Cu2VS4 (P-42m) was studied in MGGAC, where its density of states within about 0.2 eV of the Fermi level equals 0.801 states/eV per atom.
rhombohedral Nb₃Ru₄Ga (R3̄m) was studied in WC, where its density of states within about 0.4 eV of the Fermi level equals 0.892 states/eV per atom.
Within SevenNet-l3i5+D3(BJ) (machine-learned potential), monoclinic In₃Ga₂As₃PSb (Cm) is found to have a volume of 27 Å³/atom.
rhombohedral CdAl₄P₄Se (R3m) was studied in hybrid DFT (HSE06), where its computed widest gap near the Fermi level equals 2.289 eV and its computed gap between filled and empty levels equals 2.289 eV.
Within HISS, the (010) surface of ZnTiO3 (Cmc21) (20.5 Å film) is found to have a computed band gap of 4.8 eV. Experiment gives bulk ZnTiO3 (R-3) a band gap of 3.1 eV.
Within rev-vdW-DF2, a nanosheet of tetragonal PuOI (P4/nmm) (1 layer) is found to have a net magnetic moment of 1.7 μB/atom.
Within r2SCAN+SOC, a Cd dopant on a Ca site (Cd_Ca) in tetragonal Ca₄GeP (P4/mmm) (1 in 16) (remark: doubtful: it includes the strain energy of another functional's geometry) is found to have a substitution energy of 1.2 eV.
cubic ZrPtPd₄ (F4̄3m) was studied in SevenNet-l3i5 (machine-learned potential), where its shear modulus (Hill average) equals 54.09 GPa, its Young's modulus (Hill average) equals 147.7 GPa, its elastic constant C11 equals 244.9 GPa, its elastic constant C12 equals 152.3 GPa, its elastic constant C44 equals 60.02 GPa and its highest zone-centre vibration of the computed cell equals 320.5 cm⁻¹.
Neutral antisite Al on the Ge sublattice (Al_Ge) in trigonal CoAl₆Ge₂ (P31m) (27-atom cell) was studied in HISS, where its density of states within about 0.4 eV of the Fermi level equals 0.180 states/eV per atom.
A nanosheet of monoclinic ordered W₀.₂Mo₀.₈S₂ (Cm) (1 layer) was studied in optB88-vdW, where its hole mass (harmonic mean over directions) equals 2.480 m_e.
Within DFT (r2SCAN), the (100) surface of RuWO5 (Pmma) (7.7 Å film) is found to have a density of states within about 0.2 eV of the Fermi level of 0.379 states/eV per atom.
Within r2SCAN+SOC, neutral N at an interstitial site (Nᵢ) in hexagonal Zr₁₀In₃Bi₃ (P6̄2m) (32-atom cell, from the pure elements) (remark: doubtful: it includes the strain energy of another functional's geometry) is found to have a formation energy of -3.9 eV.
Within hybrid DFT (HSE06), an Au dopant on a Zr site (Au_Zr) in orthorhombic calcium zirconium trioxide (1 in 8) is found to have a lattice constant a of 5.774 Å, a lattice constant b of 7.956 Å, a lattice constant c of 5.567 Å, a mean distance from the doped site to its 6 nearest neighbours of 2.086 Å and a change in volume per atom of -0.463 %.
Within PBE0, a neutral Al monovacancy (V_Al) (site 1 of 3) in trigonal InGa₄Al₃N₈ (P3m1) (48-atom cell) is found to have a computed gap between filled and empty levels of 1.123 eV, a net spin moment of the cell of 3 μB and a largest spin moment on one atom of 0.509 μB.
orthorhombic Cu₆AsPS₄Se₄ (Amm2) was studied in SOGGA, where its volume equals 19 Å³/atom.
Within rev-vdW-DF2, Bi8SeS5 (C2/m) is found to have a volume of 29 Å³/atom.
Within DFT (r2SCAN), a B dopant on a S site (B_S) (site 3 of 3) in monoclinic Sc₆GeS₅ (C2/m) (1 in 20) is found to have a lattice constant a of 6.448 Å, a lattice constant b of 11.15 Å, a lattice constant c of 6.445 Å, a mean distance from the doped site to its 6 nearest neighbours of 2.422 Å and a change in volume per atom of -0.397 %.
Within optB86b-vdW, monoclinic HfTe₂Se (Pm) is found to have a density of states within about 0.4 eV of the Fermi level of 0.284 states/eV per atom.
orthorhombic CaGa₂Al(0 0 1) surface (Pnma) (11.2 Å film) was studied in BEEF-vdW, where its work function equals 3.9 eV.
A neutral W monovacancy (V_W) (site 3 of 4) in trigonal TaW₄MoN₆ (P3m1) (48-atom cell, from the pure elements) was studied in hybrid DFT (HSE06) (remark: doubtful: it includes the strain energy of another functional's geometry), where its formation energy equals 0.9 eV.
A Ta dopant on a Sc site (Ta_Sc) in wolframite-type scandium orthoniobate (1 in 4) was studied in r2SCAN+rVV10, where its computed widest gap near the Fermi level equals 3.355 eV and its computed gap between filled and empty levels equals 0.235 eV. As measured, ScNbO4 (P2/c) has an optical gap of 4.8 eV (from a fit with excitons, not a Tauc plot, at room temperature, by diffuse reflectance, on a powder).
Within DFT (r2SCAN), a P dopant on a S site (P_S) (next to 2 Cr and 1 Sb) in orthorhombic chromium antimony trisulfide (CrSbS₃) (Pnma) (1 in 24) is found to have a net spin moment of the cell of 23 μB and a largest spin moment on one atom of 2.890 μB.
Within DFT (r2SCAN), a neutral Cd vacancy (site 6 of 8) in Cd4SeTe3 (Pm) (32-atom cell) is found to have a mean outward shift of the defect site's first shell of neighbours of -0.197 Å and a largest shift of a host atom of 0.338 Å.
Within DFT (LDA), a (110) film of Al2SbBi (about 9 Å thick, with As for the outermost Bi) is found to have an ionization energy of 5.0 eV.